Within r2SCAN meta-GGA, Rb3Li(O2)4 [I4/mmm] (remark: the magnetic order is undecided) is found to have a maximum local moment m_max of 0.35 Bohr magnetons, a saturation magnetisation μ_0M_s of 0.22 T and a min(E_non-FM) − EFM of 0.0 meV per magnetic atom.
Within r2SCAN+rVV10, IrTaO₅ [P2/m, monoclinic] (remark: the magnetic order is undecided) is found to have a maximum local moment m_max of 0.23 Bohr magnetons, a saturation magnetisation μ_0M_s of 0.05 T and a min(E_non-FM) − EFM of -0.3 meV per magnetic atom.
Within HSE06 hybrid DFT, FeNb₅O₁₄ [P-1, triclinic] (remark: the magnetic order is undecided) is found to have a maximum local moment m_max of 3.72 Bohr magnetons, a saturation magnetisation μ_0M_s of 0.00 T and a min(E_non-FM) − EFM of -213 meV per magnetic atom.
Within r2SCAN+U, Ni₂Sc₂O₅ [Pbam, orthorhombic] (remark: the magnetic order is undecided) is found to have a maximum local moment m_max of 1.69 Bohr magnetons, a saturation magnetisation μ_0M_s of 0.25 T and a min(E_non-FM) − EFM of -3 meV per magnetic atom.
iron(III) oxide bromide (FeOBr) [P3m1, trigonal] was studied in r2SCAN+U+rVV10, where its maximum local moment m_max equals 3.80 Bohr magnetons, its saturation magnetisation μ_0M_s equals 0.00 T and its min(E_non-FM) − EFM equals -87 meV per magnetic atom.
Within r2SCAN+rVV10, GeV₃OS₄ [Pbam, orthorhombic] is found to have a maximum local moment m_max of 2.03 Bohr magnetons, a saturation magnetisation μ_0M_s of 0.00 T, an abs((N_↑ − N_↓)/(N_↑ + N_↓)) at EF of 0.00 % and a min(E_non-FM) − EFM of -29 meV per magnetic atom.
Within r2SCAN meta-GGA, CeV₃O₉ [P2₁/m, monoclinic] (remark: the magnetic order is undecided) is found to have a maximum local moment m_max of 0.69 Bohr magnetons, a saturation magnetisation μ_0M_s of 0.08 T and a min(E_non-FM) − EFM of 1 meV per magnetic atom.
NiTa3Nb2N6 [P-6m2] was studied in r2SCAN meta-GGA (remark: the magnetic order is undecided), where its maximum local moment m_max equals 0.54 Bohr magnetons, its saturation magnetisation μ_0M_s equals 0.00 T and its abs((N_↑ − N_↓)/(N_↑ + N_↓)) at EF equals 0.00 %.
Within r2SCAN meta-GGA, Cu₂TaO₄ [I4₁/amd, tetragonal] is found to have a maximum local moment m_max of 0.39 Bohr magnetons, a saturation magnetisation μ_0M_s of 0.13 T, an abs((N_↑ − N_↓)/(N_↑ + N_↓)) at EF of 100 % and a min(E_non-FM) − EFM of 8 meV per magnetic atom.
PdHf₂O₅ [P-1, triclinic] was studied in r2SCAN meta-GGA (remark: the magnetic order is undecided), where its maximum local moment m_max equals 0.19 Bohr magnetons, its saturation magnetisation μ_0M_s equals 0.01 T, its abs((N_↑ − N_↓)/(N_↑ + N_↓)) at EF equals 57 % and its min(E_non-FM) − EFM equals 0.0 meV per magnetic atom.
Within r2SCAN meta-GGA, BaCrRuH₆ [Cc, monoclinic] is found to have a maximum local moment m_max of 2.76 Bohr magnetons, a saturation magnetisation μ_0M_s of 0.00 T and a min(E_non-FM) − EFM of -36 meV per magnetic atom.
Within r2SCAN meta-GGA, TiNbSn₂ [P6₃/mmc, hexagonal] (remark: the magnetic order is undecided) is found to have a maximum local moment m_max of 0.51 Bohr magnetons, a saturation magnetisation μ_0M_s of 0.00 T, an abs((N_↑ − N_↓)/(N_↑ + N_↓)) at EF of 0.00 % and a min(E_non-FM) − EFM of -2 meV per magnetic atom.
FeWBr₃Cl₃ [Pmma, orthorhombic] was studied in r2SCAN+U+rVV10, where its maximum local moment m_max equals 4.05 Bohr magnetons, its saturation magnetisation μ_0M_s equals 0.00 T and its min(E_non-FM) − EFM equals -123 meV per magnetic atom.
Within r2SCAN+U, Fr4MnCl6 [R-3c] (remark: the magnetic order is undecided) is found to have a maximum local moment m_max of 4.55 Bohr magnetons, a saturation magnetisation μ_0M_s of 0.14 T and a min(E_non-FM) − EFM of 0.0 meV per magnetic atom.
Bi2Cu2O5 [R-3m] was studied in r2SCAN+rVV10 (remark: the magnetic order is undecided), where its maximum local moment m_max equals 0.66 Bohr magnetons, its saturation magnetisation μ_0M_s equals 0.00 T, its abs((N_↑ − N_↓)/(N_↑ + N_↓)) at EF equals 0.00 % and its min(E_non-FM) − EFM equals 0.0 meV per magnetic atom.
Within r2SCAN meta-GGA, Cr₃Ta₇O₁₉ [Pm, monoclinic] is found to have a maximum local moment m_max of 3.17 Bohr magnetons, a saturation magnetisation μ_0M_s of 0.00 T and a min(E_non-FM) − EFM of -204 meV per magnetic atom.
Within r2SCAN meta-GGA, CrSi3 [C2/m] (remark: the magnetic order is undecided) is found to have a maximum local moment m_max of 1.30 Bohr magnetons, a saturation magnetisation μ_0M_s of 0.06 T, an abs((N_↑ − N_↓)/(N_↑ + N_↓)) at EF of 11 % and a min(E_non-FM) − EFM of 0.0 meV per magnetic atom.
iron monoxide (FeO) [C2/c, monoclinic] was studied in r2SCAN+U, where its maximum local moment m_max equals 3.35 Bohr magnetons, its saturation magnetisation μ_0M_s equals 0.00 T and its min(E_non-FM) − EFM equals -59.9 meV per magnetic atom. In experiments on FeO (Fm-3m), the ordered moment is 4.03 μB (for Fe, for the composition Fe₀.₉₉O, at 8 K, by neutron diffraction, on a powder).
ScAlNb₂Te₆ [P2₁/c, monoclinic] was studied in r2SCAN+rVV10 (remark: the magnetic order is undecided), where its maximum local moment m_max equals 0.10 Bohr magnetons, its saturation magnetisation μ_0M_s equals 0.01 T, its abs((N_↑ − N_↓)/(N_↑ + N_↓)) at EF equals 5 % and its min(E_non-FM) − EFM equals 1 meV per magnetic atom.
YCoGaTe₅ [P4/nmm, tetragonal] was studied in r2SCAN+rVV10 (remark: the magnetic order is undecided), where its maximum local moment m_max equals 1.23 Bohr magnetons, its saturation magnetisation μ_0M_s equals 0.00 T, its abs((N_↑ − N_↓)/(N_↑ + N_↓)) at EF equals 0.00 % and its min(E_non-FM) − EFM equals 0.0 meV per magnetic atom.
Within r2SCAN meta-GGA, HfMo₃O₆ [P2/m, monoclinic] (remark: the magnetic order is undecided) is found to have a maximum local moment m_max of 0.26 Bohr magnetons, a saturation magnetisation μ_0M_s of 0.02 T, an abs((N_↑ − N_↓)/(N_↑ + N_↓)) at EF of 46 % and a min(E_non-FM) − EFM of -1 meV per magnetic atom.
NbVF₆ [P-1, triclinic] was studied in r2SCAN+U, where its maximum local moment m_max equals 2.20 Bohr magnetons, its saturation magnetisation μ_0M_s equals 0.40 T and its min(E_non-FM) − EFM equals 2 meV per magnetic atom.
Within r2SCAN+rVV10, RuIr2O7 [C2221] (remark: the magnetic order is undecided) is found to have a maximum local moment m_max of 0.75 Bohr magnetons, a saturation magnetisation μ_0M_s of 0.04 T, an abs((N_↑ − N_↓)/(N_↑ + N_↓)) at EF of 14 % and a min(E_non-FM) − EFM of -55.9 meV per magnetic atom.
HfV2O5 [Cmc21] was studied in r2SCAN+U, where its maximum local moment m_max equals 1.51 Bohr magnetons, its saturation magnetisation μ_0M_s equals 0.00 T and its min(E_non-FM) − EFM equals -4 meV per magnetic atom.
Mn₃CoGa₂ [Cmmm, orthorhombic] was studied in r2SCAN meta-GGA, where its maximum local moment m_max equals 3.58 Bohr magnetons, its saturation magnetisation μ_0M_s equals 1.76 T, its abs((N_↑ − N_↓)/(N_↑ + N_↓)) at EF equals 8 % and its min(E_non-FM) − EFM equals 43.1 meV per magnetic atom.
Within r2SCAN meta-GGA, Cs₃PrN₂ [P-1, triclinic] (remark: 4f moments left out) is found to have a maximum local moment m_max of 0.18 Bohr magnetons, a saturation magnetisation μ_0M_s of 0.00 T, an abs((N_↑ − N_↓)/(N_↑ + N_↓)) at EF of 0.00 % and a min(E_non-FM) − EFM of -32 meV per magnetic atom.
Within r2SCAN meta-GGA, CaZrSi [P4/nmm, tetragonal] (remark: the magnetic order is undecided) is found to have a maximum local moment m_max of 0.08 Bohr magnetons, a saturation magnetisation μ_0M_s of 0.04 T, an abs((N_↑ − N_↓)/(N_↑ + N_↓)) at EF of 19 % and a min(E_non-FM) − EFM of 1 meV per magnetic atom.
NiCoIr₂O₆ [R3, rhombohedral] was studied in r2SCAN+U, where its maximum local moment m_max equals 2.56 Bohr magnetons, its saturation magnetisation μ_0M_s equals 0.34 T, its abs((N_↑ − N_↓)/(N_↑ + N_↓)) at EF equals 100 % and its min(E_non-FM) − EFM equals -11 meV per magnetic atom.
potassium trichloridocuprate(II) (KCuCl₃) [Cmcm, orthorhombic] was studied in r2SCAN+U, where its maximum local moment m_max equals 0.52 Bohr magnetons, its saturation magnetisation μ_0M_s equals 0.00 T and its min(E_non-FM) − EFM equals -91 meV per magnetic atom.
CaCuO2 [C2/m] was studied in r2SCAN+U, where its maximum local moment m_max equals 0.66 Bohr magnetons, its saturation magnetisation μ_0M_s equals 0.00 T and its min(E_non-FM) − EFM equals -3 meV per magnetic atom. When CaCuO2 (P4/mmm) is measured, the ordered moment is 0.51 μB (for Cu).
Within r2SCAN meta-GGA, Sr2LaTi3H3O6 [P63/mmc] is found to have a maximum local moment m_max of 0.50 Bohr magnetons, a saturation magnetisation μ_0M_s of 0.00 T, an abs((N_↑ − N_↓)/(N_↑ + N_↓)) at EF of 0.00 % and a min(E_non-FM) − EFM of -10 meV per magnetic atom.
Within GGA-PBEsol, Mn₂Al₂C₃ [R-3m, rhombohedral] is found to have a maximum local moment m_max of 0.77 Bohr magnetons, a saturation magnetisation μ_0M_s of 0.00 T, an abs((N_↑ − N_↓)/(N_↑ + N_↓)) at EF of 0.00 % and a min(E_non-FM) − EFM of -14 meV per magnetic atom.